Crystal	Symmetry	System	Theory	Remark	Highest zone-center phonon frequency [cm⁻¹]	measured
hexagonal CrNbS4	P-6m2, no. 187	at a pressure of 8 GPa	DFT-LDA	doubtful; without LO-TO splitting	484	-
NiAs-type SnCu	-	-	DFT (r2SCAN)	without LO-TO splitting	231	-
portlandite CaH2O2	-	(0001) in-plane biaxial strain of -1.5%	PBE+D3(BJ)	without LO-TO splitting	3722	unstrained CaH2O2 (brucite type, P-3m1): highest zone-centre phonon 3645 cm⁻¹ (powder, infrared spectroscopy)
MoSi2-type Hf2Cu	-	-	DFT (PBE)	without LO-TO splitting	156	-
stishovite (SiO2)	P42/mnm, no. 136	+2.4% uniaxial deformation along [110], cell otherwise fixed	DFT (PBE)	without LO-TO splitting	883	unstrained SiO2 (P42/mnm): highest zone-centre phonon 966.2 cm⁻¹ (Raman)
trigonal Fe2CuNi	P3m1, no. 156	-	MACE-MPA-0 (machine-learned potential)	without LO-TO splitting	240	-
monoclinic ordered CdScAl0.5Ga0.5O4	Pm, no. 6	-	MACE-MPA-0 (machine-learned potential)	without LO-TO splitting	639	-
zinc-blende BeS	F-43m	-	PBEsol+D3(BJ)-ATM	without LO-TO splitting	596	-
tetrataenite (NiFe)	-	-	DFT (PBEsol)	without LO-TO splitting	300	-
trigonal InBSb2	P3m1, no. 156	-	PET-OMat-S (machine-learned potential)	without LO-TO splitting	455	-
tetragonal TiCu	P4/nmm, no. 129	(001) in-plane biaxial strain of -3%	PET-MAD-S 1.6 (machine-learned potential)	without LO-TO splitting	304	-
trigonal TiO2	P3221, no. 154	-	DFT (PBEsol)	without LO-TO splitting	975	TiO2 (rutile, P42/mnm): highest zone-centre phonon 24.78 THz (B2g mode, Raman scattering)